ScIrRhSi2 (I-4m2) by SevenNet-l3i5 (machine-learned potential) (remark: without LO-TO splitting) => highest Γ-point phonon frequency 486 cm⁻¹
Ca4MgTe5 (R-3m) by DFT (PBEsol) (remark: without LO-TO splitting) => highest Γ-point phonon frequency 242 cm⁻¹
In3GaP2As2 (Amm2), +1.12% shear, axes [100] and [010] by DFT (r2SCAN) (remark: doubtful: the differences between the cells may be largely numerical noise or rounding; without LO-TO splitting) => highest Γ-point phonon frequency 328 cm⁻¹
Hf3TiBi2P2 (P3m1) by SevenNet-l3i5 (machine-learned potential) (remark: without LO-TO splitting) => highest Γ-point phonon frequency 392 cm⁻¹
NbZn2Al (P4/mmm) by SevenNet-l3i5 (machine-learned potential) (remark: without LO-TO splitting) => highest Γ-point phonon frequency 293 cm⁻¹
FeGa2Si (P63/mmc), on the lattice of FeAl2Si by hybrid DFT (HSE06) (remark: without LO-TO splitting) => highest Γ-point phonon frequency 383 cm⁻¹
CdSnGeO4 (Pmc2_1) by MACE-MPA-0 (machine-learned potential) (remark: doubtful: it relaxed to a cell whose proportions differ from the given one's by over 8%; without LO-TO splitting) => highest Γ-point phonon frequency 576 cm⁻¹
Ag3CuAl2 (P3m1) by PET-OMat-S (machine-learned potential) (remark: without LO-TO splitting) => highest Γ-point phonon frequency 299 cm⁻¹
rock-salt GaN by DFT (PBEsol) (remark: without LO-TO splitting) => highest Γ-point phonon frequency 242 cm⁻¹; vs lab value: GaN (F-43m): highest zone-centre phonon = 552 cm⁻¹
KNaBa2Br6 (R3) by DFT (r2SCAN) (remark: without LO-TO splitting) => highest Γ-point phonon frequency 135 cm⁻¹
Heusler ScPd2In (Fm-3m) by DFT (r2SCAN) (remark: without LO-TO splitting) => highest Γ-point phonon frequency 211 cm⁻¹
Mg3Sc2Os (P4/mmm) by DFT (PBEsol) (remark: without LO-TO splitting) => highest Γ-point phonon frequency 303 cm⁻¹
K2NaInBr4 (P2/m) by DFT (PBEsol) (remark: without LO-TO splitting) => highest Γ-point phonon frequency 145 cm⁻¹
LiHfNO (Pmmn) by MACE-MPA-0+D3(BJ) (machine-learned potential) (remark: without LO-TO splitting) => highest Γ-point phonon frequency 587 cm⁻¹
Sn3Ge4C (P3m1), uniaxially strained by +2% along [0001], zero transverse strain by DFT (PBEsol) (remark: without LO-TO splitting) => highest Γ-point phonon frequency 544 cm⁻¹
Ca3AgIn2 (P4/mmm) by MACE-MPA-0 (machine-learned potential) (remark: without LO-TO splitting) => highest Γ-point phonon frequency 154 cm⁻¹
ScPOTeSe2 (P1), lattice fixed to that of AlPOTeSe2 by DFT (PBEsol) (remark: without LO-TO splitting) => highest Γ-point phonon frequency 884 cm⁻¹
L12 TiAl3 (Pm-3m) by EAM (force field) (remark: without LO-TO splitting) => highest Γ-point phonon frequency 390 cm⁻¹
In3GaSe4 (R3m), -0.8% uniaxial strain parallel to [11-20] by rVV10 (remark: without LO-TO splitting) => highest Γ-point phonon frequency 242 cm⁻¹
K2NiF4-type Ca2SiO4, +2% biaxial strain parallel to (100) by BEEF-vdW (remark: without LO-TO splitting) => highest Γ-point phonon frequency 718 cm⁻¹
ScGaAl2N4 (P2/m) by MACE-MPA-0+D3(BJ) (machine-learned potential) (remark: without LO-TO splitting) => highest Γ-point phonon frequency 691 cm⁻¹
ScVO4 (Cmcm) by DFT (PBEsol) (remark: without LO-TO splitting) => highest Γ-point phonon frequency 928 cm⁻¹; vs lab value: ScVO4 (I41/a): highest zone-centre phonon = 826.1 cm⁻¹ (powder, Raman)
LaTeO3F (P-1), -0.5% uniaxial strain parallel to [100] by DFT (r2SCAN) (remark: without LO-TO splitting) => highest Γ-point phonon frequency 786 cm⁻¹
Fe2CoGe (P4/mmm), -0.5% biaxial strain parallel to (100) by DFT (PBEsol) (remark: without LO-TO splitting) => highest Γ-point phonon frequency 296 cm⁻¹
HfZnGa2 (P4/mmm) by MACE-MPA-0 (machine-learned potential) (remark: without LO-TO splitting) => highest Γ-point phonon frequency 191 cm⁻¹
thortveitite-type In2Si2O7, uniaxially strained by +2% along [001], zero transverse strain by PET-MAD-S 1.6 (machine-learned potential) (remark: without LO-TO splitting) => highest Γ-point phonon frequency 1103 cm⁻¹; vs lab value: unstrained In2Si2O7 (C2/m): highest zone-centre phonon = 1175 cm⁻¹ (infrared spectroscopy)
Mg4HgS5 (R3m) by DFT (PBEsol) (remark: without LO-TO splitting) => highest Γ-point phonon frequency 396 cm⁻¹
MgSb4O8 (P-1) by MACE-MPA-0 (machine-learned potential) (remark: without LO-TO splitting) => highest Γ-point phonon frequency 627 cm⁻¹
Cd2MgS2Te (P3m1) by PET-OMat-S (machine-learned potential) (remark: without LO-TO splitting) => highest Γ-point phonon frequency 286 cm⁻¹
FeAsTe (P2_1/c), -3% uniaxial strain parallel to [010] by HISS (remark: without LO-TO splitting) => highest Γ-point phonon frequency 368 cm⁻¹
V2O5 (Fdd2) by DFT (r2SCAN) (remark: without LO-TO splitting) => highest Γ-point phonon frequency 1077 cm⁻¹; vs lab value: V2O5 (Pmmn): highest zone-centre phonon = 992 cm⁻¹ (Raman spectroscopy)
BaIn2O4 (I4_1/amd) by HISS+SOC (remark: without LO-TO splitting) => highest Γ-point phonon frequency 633 cm⁻¹